Computed values

Crystal	Space group	Case	Theory	Remark	Result	experiment
hexagonal LiMg₇	#187	(0001) plane strained biaxially by -0.5%	AM05	-	N(E) within ~0.2 eV of EF 0.387 states/eV per atom; strain-induced change in total energy 0.348 meV per atom; mean in-plane stress (negative in compression) -0.439 GPa	-
cubic ordered Sn₀.₃₇₅Si₀.₆₂₅	#215	-	DFT (PBEsol)	-	volume 25.0 Å³/atom	-
CoFe2	Fmmm	-2% biaxial strain in the (001) plane	MACE-MPA-0 (machine-learned potential)	-	volume 11.4 Å³/atom	-
trigonal lanthanum lutetium oxide (LaLuO₃)	#156	+0.8% axial strain in the [0001] direction	DFT (PBE)	doubtful	mean NN distance 2.282 Å; shortest bond length from O to its first coordination sphere 2.150 Å	-
trigonal ordered W₀.₅Mo₀.₅N	#164	-	PW91	-	N(E) within ~0.2 eV of EF 0.436 states/eV per atom; Fermi velocity averaged over the Fermi surface 7.361 10⁵ m/s	-
orthorhombic hafnium germanate (HfGeO₄)	#65	-	revPBE	-	hole effective mass mh* harmonically averaged over directions 1.748 mₑ	-
cubic NiTiF₆	#225	-	PBE+U	-	volume 15.1 Å³/atom	-
tetragonal ordered RbCl₀.₅Br₀.₅	#99	-	rSCAN	doubtful: it includes the strain energy of another functional's geometry	formation energy -2.09 eV/atom	-
theta-alumina	-	(001) plane strained biaxially by +1.5%	rigid-ion Morse (force field)	-	volume 9.1 Å³/atom	unstrained Al2O3 (C2/m): volume 9.37 Å³/atom (diffraction)
cubic La₃Pt₃As₄	#220	-	DFT (PBEsol)	-	N(E) within ~0.4 eV of EF 0.785 states/eV per atom	-
alpha-Sr₃P₂O₈	#166	-	DFT (PBEsol)	-	B0 95 GPa	bulk modulus 89.5 GPa (powder, room-temperature synchrotron XRD in multianvil press to 20 GPa)
tetragonal CsPbBr₂I	#123	(100) plane strained biaxially by +1.6%	PBE+D3	-	volume 46.4 Å³/atom	-
GaAlP2	R3m	on the lattice of GaAlAs2	DFT (PBE)	-	elastic stiffness constant C33 111.8 GPa; elastic stiffness constant C44 39.07 GPa; νH 0.131; vL (polycrystal) 6.026 km s⁻¹; transverse acoustic velocity vT in polycrystalline form 3.926 km s⁻¹; Debye characteristic temperature from elastic data 446.7 K	-
wurtzite cadmium selenide	#186	-	DFT (PBEsol)	-	hole effective mass mh* harmonically averaged over directions 0.165 mₑ; polycrystalline shear modulus in the Voigt-Reuss-Hill approximation 14.81 GPa; Hill Young's modulus EH 40.60 GPa; elastic stiffness constant C11 73.00 GPa; elastic stiffness constant C12 44.56 GPa	hole mass 0.6 m_e (density-of-states), shear modulus 15 GPa (polycrystal, 298 K), Young's modulus 42.17 GPa (polycrystal, 295 K, from pulse-echo speeds of sound), C11 74.9 GPa (single crystal, 298 K), C12 45.2 GPa (single crystal, 298 K)
cubic Mg₂AlTaO₆	#225	-	AM05	-	frequency of the lowest Γ-point optical mode (negative values denote imaginary frequencies) -303.3 1/cm	-
calcite-type gallium borate	-	-	DFT-LDA	-	calculated min. direct gap 3.711 eV	-
tetragonal Ga₂AlPAs₂	#119	+1.5% axial strain in the [100] direction	DFT (PBEsol)	-	c 16.67 Å; D_calc 4.361 g/cc; mean NN distance 2.415 Å; shortest bond length from P to its first coordination sphere 2.381 Å; largest P–ligand distance in the first coordination shell 2.394 Å; mean transverse strain ε_trans -0.357 %	-
orthorhombic NiCu	#43	-	DFT (PBEsol)	-	largest on-site spin moment 0.202 μB; E − E(P6̄m2 ordering) 14.80 meV per atom	-
tetragonal ordered Hf₀.₇₅Zr₀.₂₅O₂	#111	(001) plane strained biaxially by -1.2%	HSE06@PBE	-	calculated band gap 6.42 eV	-
trigonal Mo₂S₂SeTe	#156	(0001) plane strained biaxially by +1%	DFT-LDA	-	volume 19.7 Å³/atom	-
rhombohedral MgZnNBr	#160	under 0.5 GPa pressure	HSE06@PBE	-	calculated min. direct gap 2.535 eV	-
Mg4SeTe3	Pm	-	DFT (r2SCAN)	-	frequency of the lowest Γ-point optical mode (negative values denote imaginary frequencies) 43.19 1/cm; orientationally averaged electronic relative permittivity εr,∞ 4.823; zero-frequency electronic refractive index (directional average) 2.196	-
4H-silicon carbide	-	+2% axial strain in the [112̄0] direction	DFT (PBEsol)	-	volume 10.5 Å³/atom	unstrained SiC (R3m): volume 10.33 Å³/atom (diffraction)
orthorhombic Y₃TaO₇	#63	under 8 GPa pressure	optB88-vdW	-	hole effective mass mh* harmonically averaged over directions 1.832 mₑ	-
rhombohedral Li₂TaSbO₆	#146	+3% shear deformation between [0001] and [112̄0]	DFT (PBEsol)	-	calculated min. direct gap 3.437 eV	-
rhombohedral Li₂NbBiO₆	#146	(0001) plane strained biaxially by +4.5%	hybrid DFT (HSE06)	-	calculated min. direct gap 2.634 eV	-
trigonal NiPbS₂	#164	-	MACE-MPA-0 (machine-learned potential)	doubtful: it relaxed to a cell whose proportions differ from the given one's by over 8%	polycrystalline shear modulus in the Voigt-Reuss-Hill approximation 19.88 GPa; Hill Young's modulus EH 54.30 GPa; elastic stiffness constant C11 95.22 GPa; elastic stiffness constant C12 49.52 GPa; elastic stiffness constant C13 54.62 GPa; elastic stiffness constant C33 99.19 GPa	-
rhombohedral MgZnSn₂O₆	#146	in the MgZnGe₂O₆ lattice	DFT (PBEsol)	-	calculated min. direct gap 2.696 eV	-
EuSrO2	P2/m	+2.4% uniaxial strain along [001]	HSEsol	-	net magnetization 1.75 μB per atom	-
Ti3Ni3Al2	Pm	+1% uniaxial strain along [001]	DFT (PBEsol)	-	lattice parameter a 5.048 Å; lattice parameter b 4.156 Å; c 5.354 Å; D_calc 5.814 g/cc; mean NN distance 2.495 Å; shortest bond length from Ti to its first coordination sphere 2.476 Å	-
Mn	Fm-3m	at 6 GPa	DFT (PBEsol)	-	volume 10.2 Å³/atom	Mn (I-43m) at ambient pressure: volume 12.21 Å³/atom (298 K, diffraction)
orthorhombic BaSrZrTiO₆	#47	[010] axis strained by -2.4%, remaining dimensions unchanged	DFT (PBE)	-	electron effective mass 0.60 mₑ	-